Computed values

When monoclinic Ni$_5$S$_8$ (C2/m) (+2% (001) biaxial strain) is calculated with MACE-MPA-0 (machine-learned potential), the energy relative to the unstrained structure is 4.884 meV per atom and the mean biaxial stress (tension positive) is 2.415 GPa. We ran PBEsol on tetragonal In$_2$GaAs$_3$ (I$\bar{4}$m2) and found that its B$_0$ is 59 GPa. When La3Y3TaNbO14 (P1) (+0.8% biaxial strain in the (001) plane) is calculated with PBEsol (remark: doubtful), the electron band mass is 1.58 m0. Experiment gives unstrained PbTiO3 (tetragonal perovskite, P4mm) a static permittivity of 200 (298 K). When tetragonal PbTiO$_3$ (P4mm) (+1.2% (100) biaxial strain) is calculated with LDA, the static dielectric constant is 145.2. We ran PBEsol on trigonal BaAlGeH (P3m1) (-2.25% [0001] uniaxial strain) and found that its energy relative to the unstrained structure is 1.879 meV per atom and its uniaxial normal stress (compression negative) is -1.224 GPa. When TaNbC2 (P-3m1) is calculated with PBEsol, the near-Fermi-level density of states (DOS, window half-width ≈ 0.4 eV) is 0.337 states/eV per atom. When PrNi12C6 (R-3m) is calculated with PBE, the volume per atom is 9.9 A^3/atom. We ran r²SCAN+rVV10 on tetragonal Fe$_9$PtNi$_2$ (P4/mmm) (remark: doubtful: it includes the strain energy of another functional's geometry) and found that its heat of formation is -0.07 eV/atom. When cubic Mn$_3$GaN (Pm$\bar{3}$m) is calculated with PBE, the magnetization M is 0.60 Bohr magnetons per atom. When AgTiV2O6 (Cm) is calculated with rev-vdW-DF2, the magnetization M is 0.30 Bohr magnetons per atom. We ran PBEsol on monoclinic HfZrN (Pm) (+1.5% (001) biaxial strain) and found that its near-Fermi-level density of states (DOS, window half-width ≈ 0.4 eV) is 0.501 states/eV per atom, its energy relative to the unstrained structure is 6.653 meV per atom and its mean biaxial stress (tension positive) is 4.827 GPa. We ran PBEsol on trigonal InGaAlSb$_3$ (P3m1) (remark: doubtful) and found that its elastic stiffness constant C$_{44}$ is 20.93 GPa, its ν (Hill average) is 0.343, its calculated Vickers hardness (empirical relation) is 2.298 GPa, its longitudinal wave velocity of the polycrystalline aggregate is 3.551 km/s, its transverse acoustic velocity v$_T$ in polycrystalline form is 1.736 km/s and its Debye temperature from elastic constants is 183.6 K. In experiments on AlNi (Pm-3m), the density is 5.86 g/cm³. We ran PBE on trigonal AlNi (P3m1) and found that its volumetric mass density is 5.521 g/cm3, its average nearest-neighbor distance is 2.447 angstrom, its lattice parameter along the a axis is 2.747 angstrom, its c is 11.83 angstrom and its mean bond length between the Al site and its 12 nearest neighbours is 2.666 angstrom. We ran r²SCAN+D3(BJ)-ATM on SnSSe (P2/m) (+1% uniaxial strain along [001]) and found that its volume per atom is 25.1 A^3/atom. When Zr2NCl (P-6m2) is calculated with PET-OMat-S (machine-learned potential), the arithmetic mean of the Voigt and Reuss shear moduli is 80.29 GPa, the polycrystalline Young's modulus (Hill) is 195.2 GPa, the elastic stiffness constant C$_{11}$ is 255.7 GPa, the elastic stiffness constant C$_{12}$ is 90.55 GPa, the elastic stiffness constant C$_{13}$ is 29.78 GPa and the elastic stiffness constant C$_{33}$ is 229.1 GPa. When orthorhombic AgInSnO$_4$ (Pmc2$_1$) is calculated with MACE-MPA-0 (machine-learned potential), the B$_0$ is 98 GPa. When an ultrathin sheet of MoReS$_4$ (biaxial in-plane strain ε = -0.8%) is calculated with PBE (remark: without LO-TO splitting), the top zone-centre optical mode is 405 cm^-1. When monoclinic Ga$_3$P$_2$Sb (P2/m) is calculated with LDA (VWN), the near-Fermi-level density of states (DOS, window half-width ≈ 0.4 eV) is 0.480 states/eV per atom. In experiments on BiMnO3 (monoclinic perovskite, C2/c), the saturation moment per atom is 0.72 μB. We ran r²SCAN+rVV10 on cubic BiMnO$_3$ (Pm$\bar{3}$m) and found that its magnetization M is 0.77 Bohr magnetons per atom. We ran MACE-MPA-0 (machine-learned potential) on Ni3AlBi (P-6m2, no. 187) and found that its elastic stiffness constant C$_{44}$ is 29.39 GPa, its ν (Hill average) is 0.355, its longitudinal wave velocity of the polycrystalline aggregate is 4.410 km/s, its transverse acoustic velocity v$_T$ in polycrystalline form is 2.093 km/s and its Debye temperature from elastic constants is 280.2 K. When CSiO4 (F222) is calculated with r²SCAN (remark: doubtful: it includes the strain energy of another functional's geometry), the heat of formation is -1.88 eV/atom. When tetragonal Ti$_2$CO$_2$ (I$\bar{4}$m2) (-1.2% (110) biaxial strain) is calculated with PET-OMat-S+D3(BJ) (machine-learned potential), the energy relative to the unstrained structure is 1.470 meV per atom and the mean biaxial stress (tension positive) is -1.628 GPa. We ran PBEsol+SOC on cubic YN (Fm$\bar{3}$m) (lattice fixed to that of LuN) and found that its near-Fermi-level density of states (DOS, window half-width ≈ 0.2 eV) is 0.029 states/eV per atom. When Pd3Ag (I4/mmm) is calculated with PBEsol (remark: without LO-TO splitting), the top zone-centre optical mode is 217 cm^-1. We ran SevenNet-l3i5+D3(BJ) (machine-learned potential) on rhombohedral Al$_5$P$_2$As$_3$ (R3m) and found that its B$_0$ is 85 GPa. When LaLuY2O6 (Pm) is calculated with PBEsol, the calculated energy band gap is 3.94 eV. We ran GLLB-SC on rhombohedral PbBrI (R3m) ((0001)-plane biaxial strain: +2.4%, cell clamped out of plane) and found that its calculated energy band gap is 4.29 eV. When monoclinic Hg$_4$SSe$_2$Te (Pm) is calculated with PBE, the volumetric mass density is 7.420 g/cm3, the average nearest-neighbor distance is 2.673 angstrom, the lattice parameter along the a axis is 7.299 angstrom, the b-axis length is 4.451 angstrom, the c is 7.715 angstrom and the conventional unit-cell parameter β is 90.00 degrees. Measurements on HAlO2 (boehmite, orthorhombic, Cmc21) at ambient pressure find a highest zone-centre phonon of 3290 cm⁻¹ (powder, 300 K, FTIR). When delta-HAlO$_2$ (Pmn2$_1$) (pressurized to 10 GPa) is calculated with PBE (remark: without LO-TO splitting), the top zone-centre optical mode is 2099 cm^-1. When a freestanding sheet of TaHfS2Se2 is calculated with PBE, the workfunction is 4.97 eV. When rhombohedral K$_4$GaTaCl$_{12}$ (R$\bar{3}$m) is calculated with PBEsol (remark: doubtful), the c is 35.00 angstrom. We ran HSE06@PBE on rhombohedral PbCdTe$_2$ (R3m) and found that its calculated min. direct gap is 1.896 eV.